Zn₂CdSe₃ (P3m1) | r²SCAN | computed width of the largest electronic gap close to EF: 1.218 eV | computed energy separation between the highest filled and lowest empty states: 1.218 eV
tetragonal WO₃ (P4/ncc) | GGA-PBEsol | computed width of the largest electronic gap close to EF: 1.041 eV | computed energy separation between the highest filled and lowest empty states: 1.041 eV [measured: WO3 (P21/c): band gap 2.8 eV (n-type)]
HgTe (101̄0) surface (P3₂21), 9.6-Å-thick slab | GGA-PBE | computed band gap: 0.7 eV [measured: bulk HgTe (F-43m): band gap 0 eV (a semimetal, at an unstated temperature)]
Ge₃Si₃N₈ (R3), neutral vacancy on the N sublattice (next to 1 Ge and 2 Si), supercell of 28 atoms | RPBE | total magnetic moment per cell: 1 Bohr magnetons | maximum local spin moment: 0.427 Bohr magnetons
Cr₂MgO₄ (I4₁/amd), neutral vacancy on the O sublattice, supercell of 28 atoms | GGA-PBE | total magnetic moment per cell: 0.000 Bohr magnetons | maximum local spin moment: 3.243 Bohr magnetons
AlGaN₂, (100) slab, film thickness ca. 10 Å, Miller–Bravais indices {11-20} in the hexagonal parent, In substitution at the outermost Al positions | GGA-PBE | ionisation energy: 5.4 eV
Al₂InP₃ (112̄0) surface (P3m1), 5.9-Å-thick slab | HSEsol | E_vac − E_CBM: 4.9 eV
Co2Ni2Cu (R-3m), (10-11) surface, 4.2 Å film | GGA-PBEsol | total magnetic moment per atom: 1.0 μ_B/atom
Ga₁₂SbTe₈Se₃ (P31m), pair in the middle configuration | r2SCAN+D3(BJ) (remark: doubtful) | pair interaction energy E_int (negative values indicate attraction): 0.050 eV
SnNiCu₂ (010) surface (P2₁/m), 6.4-Å-thick slab | AM05 | γ_surf: 1.5 J m-2
orthorhombic BaBr2 (Pnma), (001) surface, 9.9 Å film | PBE0@PBE | computed band gap: 6.4 eV
WGeSn (C2/m), (100) surface, 17.3 Å film | GGA-PBEsol | mean nearest-neighbour distance: 2.728 angstrom | slab thickness d between the centres of the outermost atoms: 16.48 angstrom | minimum distance between any two atoms: 2.614 angstrom
Mg₃HgS₃Se (112̄0) surface (P3m1), 4.1-Å-thick slab | GGA-PBE | γ_surf: 0.2 J m-2
Cu₂La (101̄1) surface (P6/mmm), 7.9-Å-thick slab | AM05 | density of states N(E) averaged over approximately EF ± 0.2 eV: 0.797 states/eV per atom
Mg₂Cl₃Br (112̄0) surface (P6̄m2), 6.5-Å-thick slab | HSE03 | computed minimum direct energy gap: 4.077 eV
Ta₂S₅ (010) surface (Pmmn), 7.3-Å-thick slab | GGA-PBEsol | E_vac − E_CBM: 5.4 eV